1. Sr<sub>2</sub>NbSnO<sub>6</sub> in P4/mmm: DFT (PBE) density of states within about 0.2 eV of the Fermi level 0.272 states/eV per atom
2. HfTaSi<sub>2</sub>O<sub>8</sub> in C2/m, under biaxial strain of -0.75% in the (100) plane: r2SCAN+D3(BJ) computed band gap 0.00 eV
3. Ce<sub>2</sub>NiSi<sub>3</sub> in P-6m2: DFT (PBEsol) lattice constant a 4.032 Å, lattice constant c 7.880 Å, density 6.335 g/cm³, mean distance to the nearest neighbour 2.554 Å, shortest distance from Ce to its first shell of neighbours 3.005 Å, longest distance from Ce to its first shell of neighbours 3.094 Å
4. BaSrTi<sub>2</sub>O<sub>6</sub> in Fm-3m, under biaxial strain of +1.5% in the (110) plane: PET-OMat-S+D3(BJ) (machine-learned potential) energy relative to the unstrained cell 6.159 meV/atom, mean in-plane stress, positive in tension 5.136 GPa
5. Bi<sub>4</sub>Te<sub>2</sub>Se in R-3m: PBE+D3(BJ) volume 32.4 Å³ per atom
6. SnSSe, sheet, strained +2% along both in-plane axes: RPBE+D3+SOC (remark: doubtful) electron affinity 5.26 eV
7. PbZrO<sub>3</sub> in Amm2, under biaxial strain of +1.6% in the (010) plane: DFT (r2SCAN) hole mass (harmonic mean over directions) 0.652 m_e, energy relative to the unstrained cell 4.790 meV/atom, mean in-plane stress, positive in tension 3.439 GPa
8. Ti<sub>4</sub>STe<sub>7</sub> in Pm: rev-vdW-DF2 energy of formation -0.70 eV per atom
9. Fe<sub>3</sub>TlTe<sub>3</sub> in P6<sub>3</sub>/m, +1.6% axial strain in the [0001] direction: DFT (PBE) lattice constant a 9.425 Å, lattice constant c 4.317 Å, density 7.548 g/cm³, mean distance to the nearest neighbour 2.705 Å, shortest distance from Fe to its first shell of neighbours 2.485 Å, longest distance from Fe to its first shell of neighbours 2.706 Å [expt.: unstrained Fe3TlTe3 (P63/m): a = 9.35, c = 4.223 Å (diffraction)]
10. BaAl<sub>2</sub>ZrO<sub>6</sub> in I-42m, at the lattice parameters of SrAl<sub>2</sub>ZrO<sub>6</sub>: DFT (PBE) mean distance to the nearest neighbour 2.000 Å, mean distance from the Ba site to its 20 nearest neighbours 2.901 Å
11. ZnPb<sub>2</sub>SnO<sub>5</sub> in P3m1: rev-vdW-DF2 energy of formation -1.24 eV per atom
12. Pt<sub>2</sub>MnGa in Fm-3m, at the lattice parameters of Co<sub>2</sub>MnGa: RPBE density of states within about 0.2 eV of the Fermi level 0.525 states/eV per atom, mean Fermi velocity 5.212 10⁵ m/s, spin polarisation near the Fermi level -27.66 %, largest spin moment on one atom 3.304 μB